Calculated properties

crystal  space group  case  functional  remark  calculated maximum gap around the Fermi energy [eV]  calculated E<sub>gap</sub> (HOMO-LUMO) [eV]  experimental value
zinc-blende Si<sub>0.5</sub>Ge<sub>0.5</sub>  F-43m  -  DFT-HSE06  doubtful: the step to a band edge, which was taken from another method's bands, may not hold here  1.313  1.313  Si0.5Ge0.5 (alloy, amorphous): optical gap = 1.45 eV (film, hydrogenated a-Si,Ge:H, about 50 at.% Ge, glow discharge, Tauc plot)
Hf12As2S19Se3  R3  middle pair  r2SCAN+rVV10  -  0.808  0.000  -
tetragonal HfO<sub>2</sub>  -  (001) biaxial strain, ε<sub>∥</sub> = +2.25%  DFT-PBEsol  -  4.157  4.157  HfO2 (phase not stated): band gap = 6.0 eV (gate dielectric)
wurtzite GaN  P63mc  Sb substituting for Ga, under +0.75% of biaxial strain in the (0001) plane, 1 in 18  DFT-r2SCAN  -  1.268  0.655  undoped GaN (wurtzite, P63mc): band gap = 3.4 eV (optical)